Computed values

According to HSE06, Cd₂Nb (space group P6/mmm) has a volume per atom of 19.5 Å³/atom. According to HSE06, InMnAgS₃ (space group P1) (+2% biaxial strain parallel to (001)) has a volume per atom of 24.4 Å³/atom. At the HSE06 level, AlCo₄Si₃ (space group Im3̄m) shows a volume per atom of 10.6 Å³/atom. According to HSE06, ZrTi5O2 (space group Imm2) (remark: doubtful: the cells may differ in a second way, such as a distortion that only some of them made, so their differences needn't come from the stated change) has a volume per atom of 14.1 Å³/atom. At the PBEsol level, HfBa₂S₂Se₂ (space group I4/mmm) (+1.2% biaxial strain parallel to (001)) shows a volume per atom of 28.3 Å³/atom. At the r2SCAN+D3(BJ) level, AlGaP₂ (space group R3m) (+1.5% biaxial strain parallel to (0001)) shows a volume per atom of 20.8 Å³/atom. At the HSE06 level, AlSiS₃ (space group P3̄1m) shows a volume per atom of 19.2 Å³/atom. According to AM05, Zr₂YN₃ (space group I4/mmm) (+0.5% biaxial strain parallel to (001)) has a volume per atom of 12.6 Å³/atom. According to WC, KSrTi2O6 (space group P4/mmm) has a volume per atom of 11.9 Å³/atom. According to MACE-MPA-0 (machine-learned potential), Zn₅S₃Se₂ (space group C2) has a volume per atom of 21.6 Å³/atom. According to r2SCAN+D3(BJ)-ATM+SOC, xenon (space group Pm3̄n) has a volume per atom of 65.8 Å³/atom. At the HSE06 level, Ge₄SeTe₃ (space group Cmmm) shows a volume per atom of 25.4 Å³/atom. According to r2SCAN+D3(BJ), potassium nitrate (space group R3m) (+0.5% biaxial strain parallel to (101̄0)) has a volume per atom of 14.5 Å³/atom. Experiment gives unstrained KNO3 (R3m) a volume of 15.53 Å³/atom (298 K, diffraction). According to HSE06, Fe₃ZnY₂ (space group R3̄m) (remark: doubtful) has a volume per atom of 19.1 Å³/atom. At the PBEsol level, Ni₂LaAlAs₂ (space group P3̄m1) shows a volume per atom of 16.4 Å³/atom. According to MACE-MPA-0+D3(BJ) (machine-learned potential), Hf2NiS4 (space group Cm) has a volume per atom of 18.3 Å³/atom. According to r2SCAN, Si4C3Ge (space group P-43m) (at 1.5 GPa) has a volume per atom of 12.5 Å³/atom. According to PET-MAD-S 1.6 (machine-learned potential), Ba2LaAu (space group P4/mmm) has a volume per atom of 39.8 Å³/atom. According to vdW-DF-C09, Zn₅S₂Se₂Te (space group R3m) has a volume per atom of 22.8 Å³/atom. At the PBEsol level, rhenium diboride (space group R3̄m) (-1.6% biaxial strain parallel to (101̄0)) shows a volume per atom of 8.6 Å³/atom. Experimentally, unstrained ReB2 (P63/mmc) has a volume of 9.08 Å³/atom (diffraction). According to PBEsol, Zn₃MgTeSe₃ (space group Pm) has a volume per atom of 24.7 Å³/atom. According to r2SCAN0, Al₂GaB₂Sb₅ (space group R3m) ([0001] axis strained uniaxially by -1%) has a volume per atom of 24.1 Å³/atom. At the optB88-vdW level, PtTa (space group P4/nmm) shows a volume per atom of 17.0 Å³/atom. At the r2SCAN level, Ga₅As₃Sb₂ (space group R3m) shows a volume per atom of 25.2 Å³/atom.